SnCO4 (space group Cc) / SevenNet-l3i5 (machine-learned potential) / bulk modulus B: 41 GPa
orthorhombic PbSiGe2 (space group No. 25), strained +6.75% in shear between [100] and [001] / DFT (PBE) / D(E) averaged from about 0.2 eV below to about 0.2 eV above EF: 0.097 states/eV per atom
cubic Co3Se4 (space group No. 227), lattice fixed to that of Co3S4 / DFT (PBE) / D(E) averaged from about 0.4 eV below to about 0.4 eV above EF: 0.487 states/eV per atom
tetragonal ordered Rb2K0.5Na0.5AuO (space group No. 123), (001) biaxial strain, ε∥ = -4.5%, ε⊥ = 0 / PBEsol+D3 / E(ε) − E(0): 24.18 meV per atom / average in-plane stress (tensile positive): -3.392 GPa
cubic ordered InSb0.25As0.75 (space group No. 215), (001) biaxial strain, ε∥ = +3%, ε⊥ = 0 / MACE-MPA-0 (machine-learned potential) / minimum optical phonon frequency ω_min at the Γ point (imaginary modes negative): 53.87 1/cm
hexagonal ordered Ti2In0.5Al0.5N (space group No. 187), -1.2% (11-20) biaxial strain / PET-OMAD-S (machine-learned potential) / E(ε) − E(0): 3.638 meV per atom / average in-plane stress (tensile positive): -3.721 GPa
MnFeBr4, two-dimensional structure, +4% in-plane uniaxial strain perpendicular to the shortest lattice vector, other dimensions fixed / RPBE / total magnetic moment per atom: 1.50 Bohr magnetons per atom
2H-WS2 (space group No. 194) / HSE06 hybrid DFT / computed minimum vertical band gap: 2.289 eV [experimental value: smallest direct gap 1.98 eV (300 K, A exciton transition energy, exciton binding not added)]
NbMo (space group Cmmm), +2.25% shear strain between [010] and [100] / PET-OMAD-S (machine-learned potential) / E(ε) − E(0): 1.067 meV per atom / shear stress τ: 0.921 GPa
Ag2GaAlS4 (space group Aem2) / DFT-LDA (remark: doubtful: it includes the strain energy of another functional's geometry) / formation energy: -0.68 eV/atom
tetragonal ordered Mg0.25Cd0.5Zn0.25Se (space group No. 82) / PET-OMAD-S+D3(BJ) (machine-learned potential) / formation energy: -0.68 eV/atom
monoclinic ordered Ga0.75Al0.25N (space group No. 6) / vdW-DF-C09 / harmonic mean of the directional hole effective masses: 0.490 mₑ
tetragonal La3TiAl2O9 (space group No. 123) / vdW-DF / total magnetic moment per atom: 0.05 Bohr magnetons per atom
monoclinic HgNCl (space group No. 14), 4 GPa / HSE06@PBE / computed bandgap: 1.57 eV
PbO, two-dimensional structure / DFT (PBEsol) / ionisation energy: 4.68 eV
Ba3PbTa2O9 (space group P-3m1) / MACE-MPA-0 (machine-learned potential) (remark: without LO-TO splitting) / highest-frequency Γ mode without LO–TO splitting: 764 1/cm
orthorhombic ordered AlP0.25As0.75 (space group No. 25) / AM05 / formation energy: -0.44 eV/atom
hexagonal Fe2CoNi (space group No. 187) / MEAM (force field) / average volume per atom: 11.4 Å3/atom
monoclinic SnGe5Se2Te4 (space group No. 8) / DFT-LDA / average volume per atom: 25.3 Å3/atom
rhombohedral AsI3 (space group No. 148), +1.6% strain applied along the [1-100] axis / rev-vdW-DF2 / average volume per atom: 37.1 Å3/atom [experimental value: unstrained AsI3 (R-3): volume 40.19 Å³/atom (diffraction)]
SrAu2O4 (space group I41/a) / DFT-LDA / average volume per atom: 13.4 Å3/atom [experimental value: volume 13.88 Å³/atom (diffraction)]
B2 CoFe (space group No. 221) / DFT (PBE) / total magnetic moment per atom: 2.27 Bohr magnetons per atom [experimental value: saturation moment per atom 2.4 μB (nearly complete atomic order)]
trigonal HfTe2 (space group No. 164) / LDA (VWN) / computed bandgap: 0.00 eV
orthorhombic Sn2Si (space group No. 74), +1% strain applied along the [010] axis / SCAN / D(E) averaged from about 0.2 eV below to about 0.2 eV above EF: 0.069 states/eV per atom
ordered Hf0.5Zr0.5PBr, two-dimensional structure, lattice fixed to that of HfZrP2Cl2 / DFT (PBE) (remark: doubtful) / ionisation energy: 6.45 eV
tetragonal MnFePtNi5 (space group No. 123), -1.5% (100) biaxial strain / vdW-DF-cx / D(E) averaged from about 0.2 eV below to about 0.2 eV above EF: 0.846 states/eV per atom / electron spin polarization in an energy window around EF: -27.59 % / max. atomic spin moment ms: 3.241 Bohr magnetons
ordered In0.5Ga0.5S0.5Se0.5, two-dimensional structure, -1% in-plane biaxial strain / r2SCAN meta-GGA / harmonic mean of the directional hole effective masses: 3.064 mₑ / E(ε) − E(0): 2.046 meV per atom / mean in-plane stress (σxx + σyy)/2 (negative in compression): -0.973 N/m
monoclinic Hf6C5 (space group No. 12) / SevenNet-0 (machine-learned potential) / bulk modulus B: 208 GPa
cubic TiAu (space group No. 221), lattice fixed to that of TiZn / PW91 / computed bandgap: 0.00 eV
orthorhombic Zr3MoN2 (space group No. 44) / DFT (PBEsol) / D(E) averaged from about 0.2 eV below to about 0.2 eV above EF: 0.546 states/eV per atom
tetragonal Sr2TiNbO6 (space group No. 123), +1.6% strain applied along the [001] axis / DFT (PBEsol) / a-axis lattice constant: 3.947 angstrom / lattice parameter c: 8.046 angstrom / density: 5.458 g/cm3 / average nearest-neighbor distance: 2.128 angstrom / shortest bond length from O to its first coordination sphere: 1.974 angstrom / maximum first-shell bond length around oxygen: 2.023 angstrom
La2Ni4GeP3 (space group P4mm) / DFT (PBE) / max. atomic spin moment ms: 0.000 Bohr magnetons